DFT results

## R-phase BiFeO3, at 5 GPa
GGA-PBEsol results
net moment: 0.00 μB per atom
experiment: BiFeO3 (perovskite): saturation moment per atom 0.01 μB (in a saturating field, 5 K, weak ferromagnetism of canted antiferromagnet, epitaxial film, SQUID magnetometry)

## HgMg7S6Te2 in P3m1
SevenNet-0 (machine-learned potential) results
elastic constant C44: 14.58 GPa
Poisson's ratio (Hill average): 0.338
longitudinal speed of sound in a polycrystal: 4.536 km/s
transverse speed of sound in a polycrystal: 2.244 km/s
elastic Debye temperature: 252.6 K

## 4H-SiC in P63mc, +3% uniaxial strain along [0001], other dimensions held
GGA-PBE results
static permittivity: 10.8
experiment: unstrained SiC (4H, P63mc): static permittivity 10.1

## Mg4As2S in P-6m2, no. 187, P-6m2 order with 50% unlike pairs
r²SCAN results
density of states within about 0.4 eV of the Fermi level: 0.226 states/eV per atom

## ordered Ca0.5Sr0.5O2 in I422, no. 97, +3% uniaxial strain along [001], other dimensions held
vdW-DF2 results
lowest optical phonon at the zone centre (negative if imaginary): 154.4 cm⁻¹

## quartz (SiO2) in P3_221, no. 154, +1.5% uniaxial strain along [1-100]
GGA-PBEsol results
volume: 13.1 Å³ per atom
experiment: unstrained SiO2 (P3221): volume 12.56 Å³/atom (diffraction)

## NbP in P-6m2, no. 187
PW91 results
lowest optical phonon at the zone centre (negative if imaginary): 320.3 cm⁻¹

## ordered AlAs0.25Sb0.75 in P-43m, no. 215
PET-OMat-S (machine-learned potential) results
volume: 28.5 Å³ per atom

## cassiterite (SnO2), +1.5% biaxial strain in the (001) plane
GGA-PBE results
hole mass (harmonic mean over directions): 1.484 m_e
mean in-plane stress, positive in tension: 3.714 GPa

## Cu2Cd2N in P4/mmm, at 3 GPa
r²SCAN results
density of states within about 0.2 eV of the Fermi level: 0.345 states/eV per atom

## cubic K2SnBr6 in Fm-3m, no. 225
GGA-PBE results
volume: 35.5 Å³ per atom

## ordered In0.75Ga0.25N in Pc, no. 7
r²SCAN results
mean electron mass: 0.05 electron masses

## SnSi2 in I-4m2, no. 119
PET-MAD-S 1.6 (machine-learned potential) results
lowest optical phonon at the zone centre (negative if imaginary): 72.32 cm⁻¹

## ordered Ba0.5Sr0.5ZrO3 in Pmm2, no. 25
rigid-ion Morse (force field) results
remark: doubtful
lowest optical phonon at the zone centre (negative if imaginary): 75.82 cm⁻¹

## TiAlAs in Fdd2, +3.6% biaxial strain in the (001) plane
GGA-PBE results
density of states within about 0.2 eV of the Fermi level: 0.392 states/eV per atom
energy relative to the unstrained cell: 34.85 meV/atom
mean in-plane stress, positive in tension: 9.301 GPa

## Cs2RbBiF6 in Fm-3m, no. 225, +1.6% biaxial strain in the (001) plane
PET-OMat-S (machine-learned potential) results
energy relative to the unstrained cell: 2.295 meV/atom
mean in-plane stress, positive in tension: 0.888 GPa

## RuIrSi4 in R-3m, no. 166, +1% biaxial strain in the (0001) plane, other dimensions held
GGA-PBE results
mean distance to the nearest neighbour: 2.475 Å
shortest distance from Si to its first shell of neighbours: 2.466 Å
longest distance from Si to its first shell of neighbours: 2.505 Å

## wurtzite CuCl
LDA results
mean electron mass: 0.20 electron masses
experiment: CuCl (cubic (Td), F-43m): electron mass 0.4 m_e (single crystal)

## ordered GaTe0.25Se0.75 in P3m1, no. 156
r²SCAN results
theoretical band gap: 0.89 eV

## BiSeS in C2/m, no. 12
HSE06@PBE results
theoretical band gap: 1.19 eV

## ZnO in P63/mmc
LDA results
volume: 12.8 Å³ per atom
experiment: ZnO (P63mc): volume 11.90 Å³/atom (298 K, diffraction)

## ordered NbAs0.25P0.75 in Cm, no. 8, +3% biaxial strain in the (001) plane
GGA-PBE results
remark: doubtful
density of states within about 0.2 eV of the Fermi level: 0.160 states/eV per atom

## BiSeBr in Pnma, -0.8% uniaxial strain along [100]
LDA results
volume: 28.4 Å³ per atom

## L21 TiAlRu2
GGA-PBE results
elastic constant C44: 94.65 GPa
Poisson's ratio (Hill average): 0.307
longitudinal speed of sound in a polycrystal: 6.411 km/s
transverse speed of sound in a polycrystal: 3.386 km/s
elastic Debye temperature: 466.5 K

## Sc2InN3 in P-3m1, no. 164
GGA-PBEsol results
theoretical band gap: 0.75 eV

## MgY2NiAg in Cmmm, no. 65, +1.5% biaxial strain in the (100) plane
optB88-vdW results
remark: doubtful
density of states within about 0.2 eV of the Fermi level: 0.740 states/eV per atom

## AlNbC2 in P6_3mc, no. 186, on the lattice of GaNbC2
MACE-MPA-0+D3(BJ) (machine-learned potential) results
lowest optical phonon at the zone centre (negative if imaginary): 69.49 cm⁻¹

## WS2, 2D sheet, +1% biaxial strain in its plane
GGA-PBE results
electron affinity: 4.09 eV

## ordered Hf0.5Ti0.5WO4 in P2/m, no. 10, -1.2% biaxial strain in the (001) plane
GGA-PBE results
theoretical band gap: 0.00 eV

## TiCoNi3Si10 in R3m, no. 160
PET-OMat-S (machine-learned potential) results
shear modulus (Hill average): 53.81 GPa
Young's modulus (Hill average): 142.8 GPa
elastic constant C11: 208.6 GPa
elastic constant C12: 115.8 GPa
elastic constant C13: 92.06 GPa
elastic constant C33: 222.3 GPa

## BaCaF4 in R-3m, +1.5% biaxial strain in the (11-20) plane
MACE-MPA-0 (machine-learned potential) results
energy relative to the unstrained cell: 1.971 meV/atom
mean in-plane stress, positive in tension: 1.196 GPa

## Ti5Nb5Ge6 in Amm2, +3.6% uniaxial strain along [100], other dimensions held
CHGNet 0.3.0 (machine-learned potential) results
energy relative to the unstrained cell: 10.99 meV/atom
uniaxial stress, positive in tension: 5.540 GPa